| formula | symmetry | system | expt. | functional | remark | result |
|---|---|---|---|---|---|---|
| Hf4GeC2P | P-6m2, no. 187 | - | - | PET-OMAD-S (machine-learned potential) | without LO-TO splitting | top zone-centre optical mode 559 cm-1 |
| CdZn4Te5 | P3m1, no. 156 | - | - | SOGGA | - | ΔHf -0.33 eV/atom |
| HfTeSe2S2 | P-1, no. 2 | - | - | SevenNet-l3i5+D3(BJ) (machine-learned potential) | - | ΔHf -0.76 eV/atom |
| 1T-SnSe2 | - | uniaxial strain ε = +1.5% along [1-100] | unstrained SnSe2 (P-3m1): volume 25.74 Å³/atom (diffraction) | r2SCAN+D3(BJ) | - | volume 26.5 Å3/atom |